First-principles data

| Crystal | Space group | Case | experimental value | Functional | Remark | Result |
|---|---|---|---|---|---|---|
| rock-salt hafnium nitride | - | - | volume = 11.53 Å³/atom (diffraction) | PET-OMat-S (machine-learned potential) | - | V/N 11.6 Å³/atom |
| 2H-tungsten diselenide | P6$_{3}$/mmc, No. 194 | (0001)-plane biaxial strain: -0.75% | unstrained WSe2 (2H, P63/mmc): band gap = 1.2 eV | GFN1-xTB (tight binding) | - | theoretical electronic band gap 1.34 eV |
| Cr$_{3}$N$_{4}$Ta$_{3}$ | P4mm, No. 99 | using the Ta$_{3}$W$_{3}$N$_{4}$ cell parameters | - | DFT (PBEsol) | doubtful | electronic DOS in a window of about ±0.2 eV centered on the Fermi energy 0.448 states/eV per atom; electron spin polarization in an energy window around E$_{F}$ 25.75 %; maximum spin magnetic moment on a single atom 2.065 Bohr magnetons |
| molybdenum diselenide | - | 2D form, using the MoS$_{2}$ cell parameters | - | HSE06 hybrid DFT | - | electron affinity χ 3.62 eV |
| AgCl$_{6}$K$_{4}$Na | Cmmm, No. 65 | +3.38% [010]/[001] shear strain | - | DFT (PBE) | - | strain energy 0.737 meV atom⁻¹; shear stress σ$_{s}$ 0.240 GPa |
| rock-salt strontium selenide | Fm$\bar{3}$m, No. 225 | (001)-plane biaxial strain: +3% | unstrained SrSe (NaCl type, Fm-3m): optical gap = 3.73 eV (300 K, absorption edge) | DFT-LDA | - | theoretical electronic band gap 1.93 eV |
| CIn$_{2}$O | Fd$\bar{3}$m, No. 227 | - | - | PBEsol+D3(BJ) | doubtful | electronic DOS in a window of about ±0.4 eV centered on the Fermi energy 0.234 states/eV per atom |
| Ga3PAs2 | P3m1 | - | - | PBE0 | - | theoretical minimum direct band gap 2.083 eV |
| wurtzite InSb | P63mc | started as wurtzite | InSb (F-43m): shear modulus = 22.1 GPa (isotropic average of measured elastic constants); InSb (zincblende, F-43m): Young's modulus = 61.9 GPa (isotropic polycrystal average) | PBE+D4 | doubtful | Hill-averaged shear modulus G$_{H}$ 18.03 GPa; Hill Young's modulus E$_{H}$ 47.32 GPa; elastic tensor component C$_{11}$ 67.36 GPa; elastic tensor component C$_{12}$ 34.47 GPa; elastic tensor component C$_{13}$ 22.53 GPa; elastic tensor component C$_{33}$ 84.78 GPa |
| LuAl3 | P63/mmc | - | - | PET-MAD-S 1.6 (machine-learned potential) | - | V/N 18.4 Å³/atom |
| AlBNP | P3m1, No. 156 | - | - | DFT (PBE) | - | formation energy from the elements -0.80 eV atom⁻¹ |
| AlFe$_{2}$Mn | I4/mmm, No. 139 | (100)-plane biaxial strain: +0.75% | - | DFT (PBEsol) | - | length of lattice vector c 5.628 angstrom; crystal density 7.259 g cm⁻³; mean distance to the closest neighbouring atom 2.422 angstrom; minimum first-shell distance around Al 2.424 angstrom; first-shell Al bond distance (max.) 2.440 angstrom; (100) out-of-plane strain -0.384 % |
| CoOPdS | R3m, No. 160 | -1.2% uniaxial deformation along [0001] | - | DFT (PBEsol) | - | V/N 12.5 Å³/atom |
| CdF2 | P42/mnm | +1.2% biaxial strain in the (001) plane | unstrained CdF2 (Fm-3m): electron mass = 0.4 m_e | DFT (PBEsol) | - | average electron effective mass 0.42 m0 |
| Ga$_{3}$InSe$_{4}$ | Cm, No. 8 | +0.75% uniaxial deformation along [100] | - | HSE06@PBE | - | theoretical electronic band gap 1.28 eV |
| YAgO2 | P63/mmc | - | - | DFT (PBE) | - | ΔE (vs. P$\bar{6}$m2 phase) -367.6 meV atom⁻¹ |
| 3R-silver aluminate | - | -3.6% uniaxial deformation along [0001] | unstrained AgAlO2 (3-layer polytype, R-3m): highest zone-centre phonon = 711 cm⁻¹ (powder, Raman) | DFT (PBE) | without LO-TO splitting | top zone-centre optical mode 727 cm⁻¹ |
| Al$_{6}$AsP$_{5}$ | P3m1, No. 156 | - | - | DFT-LDA | - | average electron effective mass 0.31 m0 |
| cobalt ditelluride | P$\bar{3}$m1, No. 164 | - | - | DFT-LDA | - | electronic DOS in a window of about ±0.2 eV centered on the Fermi energy 0.514 states/eV per atom; average electron speed at the Fermi level 5.598 10⁵ m/s |
| ZrTiN2 | P4/mmm | - | - | r2SCAN meta-GGA | - | crystal density 6.335 g cm⁻³; mean distance to the closest neighbouring atom 2.215 angstrom; a-axis length 3.144 angstrom; length of lattice vector c 4.431 angstrom; d$_{min}$(Ti–any atom) 2.215 angstrom |
| fluorite-type PtSn2 | Fm-3m | - | - | DFT (PBE) | - | electronic DOS in a window of about ±0.2 eV centered on the Fermi energy 0.366 states/eV per atom; average electron speed at the Fermi level 8.822 10⁵ m/s; Hill-averaged shear modulus G$_{H}$ 23.85 GPa; Hill Young's modulus E$_{H}$ 65.78 GPa; elastic tensor component C$_{11}$ 131.0 GPa; elastic tensor component C$_{12}$ 70.63 GPa |
| rhodochrosite (MnCO3) | R-3c | +1% uniaxial strain along [11-20], other dimensions held | - | DFT (PBEsol) | - | magnetization M 0.00 Bohr magnetons per atom |
| MoO$_{4}$W | P$\bar{6}$m2, No. 187 | (0001)-plane biaxial strain: -3% | - | GW (G0W0 from PBE) | - | theoretical electronic band gap 1.87 eV |
| Al$_{2}$C$_{2}$La$_{3}$Mn$_{3}$ | P$\bar{4}$m2, No. 115 | P = 4 GPa | - | DFT-LDA | - | electronic DOS in a window of about ±0.2 eV centered on the Fermi energy 0.847 states/eV per atom; electron spin polarization in an energy window around E$_{F}$ 5.47 %; maximum spin magnetic moment on a single atom 2.870 Bohr magnetons |